Calculated properties

| crystal | space group | system | functional | remark | result | experiment |
|---|---|---|---|---|---|---|
| MgZn2In2Se6 | P1 | -1% biaxial strain in the (100) plane | revPBE0 | - | calculated bandgap 2.66 eV | - |
| BaNi₂SbAs | I4mm | - | PBEsol+SOC | - | density of states within about 0.2 eV of the Fermi energy 0.716 states/eV per atom | - |
| Ga5AlN6 | Cmmm | - | GGA-PBEsol | - | compression modulus 238 GPa | - |
| ZrSn₃Se₈ | P2/m | lattice parameters set to VSn₃Se₈ values | r2SCAN+D3(BJ) | - | avg. NN distance r_NN 2.682 Å; avg. NN distance at the Zr site (6 neighbors) 2.688 Å | - |
| half-Heusler CuMgBi | F-43m | at 3 GPa | WC | - | density of states within about 0.2 eV of the Fermi energy 0.179 states/eV per atom; ⟨v_F⟩ 8.029 10⁵ m/s | - |
| TaWCo₆ | P4/mmm | - | EAM (force field) | without LO-TO splitting | highest phonon wavenumber at q = 0 (without LO–TO splitting) 291 cm⁻¹ | - |
| Mg₂Ge₄TeS₂Se₃ | Cm | - | GGA-PBEsol | doubtful: the cell and its end members may not have kept one structure | mixing enthalpy with respect to Cm Mg₂Ge₄S₃Se₃ and Cm Mg₂Ge₄Te₃Se₃ 6.629 meV per atom | - |
| Sr2Bi2S7 | Imma | - | r²SCAN | doubtful | density of states within about 0.4 eV of the Fermi energy 0.253 states/eV per atom | - |
| RhPt2Zn | C2/m | - | r²SCAN | - | volume per atom 14.3 Å^3/atom | - |
| RePt3 | I4/mmm | - | HSE | without LO-TO splitting | highest phonon wavenumber at q = 0 (without LO–TO splitting) 196 cm⁻¹ | - |
| RbBaSrO₆Cl | R3m | - | GGA-PBEsol | doubtful | harmonic mean of the directional hole effective masses 2.586 m₀ | - |
| WRuCoPt | Pmmm | - | HSE | - | net magnetic moment μ 0.44 μ_B/atom | - |
| TiSiCSn | R3m | - | HSE | - | density of states within about 0.2 eV of the Fermi energy 0.462 states/eV per atom; DOS spin polarization near E_F 50.59 %; maximum atom-resolved spin moment 1.356 μ_B | - |
| niobium indium carbide MAX phase | - | - | DFT-LDA | - | density of states within about 0.2 eV of the Fermi energy 0.433 states/eV per atom | - |
| La2CrNiO6 | R-3 | - | PET-OMat-S (machine-learned potential) | - | C44 54.34 GPa; Poisson's ratio from the Hill-averaged bulk and shear moduli 0.315; aggregate compressional wave velocity V_P 6.004 km/s; polycrystalline transverse sound velocity 3.122 km/s; Debye temperature (elastic) 453.5 K | - |
| GaSb₃N₃As | P3m1 | - | PET-OMAD-S (machine-learned potential) | without LO-TO splitting | highest phonon wavenumber at q = 0 (without LO–TO splitting) 531 cm⁻¹ | - |
| TaC (tantalum carbide) | P6̄2m | - | TM | - | volume per atom 12.0 Å^3/atom | TaC (Fm-3m): volume 11.04 Å³/atom (diffraction) |
| Ruddlesden-Popper barium orthoplumbate | I4/mmm | - | RS-DDH | - | calculated bandgap 2.90 eV | band gap 1.7 eV (tetragonal, powder) |
| L10 CoPt | - | +2% uniaxial deformation along [001], cell otherwise fixed | HSE | - | calculated bandgap 0.00 eV | unstrained CoPt (phase not stated): band gap 0 eV (metallic, no gap) |
| NbFe2 | I4/mmm | - | GGA-PBEsol | - | volume per atom 13.1 Å^3/atom | - |
| Cs3RbTe2 | P-4m2 | - | DFT-LDA | - | C13 10.45 GPa; C33 20.19 GPa; C44 3.92 GPa; Poisson's ratio from the Hill-averaged bulk and shear moduli 0.358; aggregate compressional wave velocity V_P 2.229 km/s; polycrystalline transverse sound velocity 1.047 km/s | - |
| Nb3CrMo4 | P4/mmm | - | PET-OMat-S (machine-learned potential) | - | isotropic shear modulus μ (Hill approximation) 68.01 GPa; E_Hill 185.1 GPa; C11 363.1 GPa; C12 152.7 GPa; C13 150.9 GPa; C33 363.4 GPa | - |
| IBr₃ | P1̄ | at 1 GPa | rVV10 | - | volume per atom 32.7 Å^3/atom | - |
| InAl2P2N | Imm2 | - | CAM-B3LYP | - | calculated minimum vertical band gap 4.604 eV | - |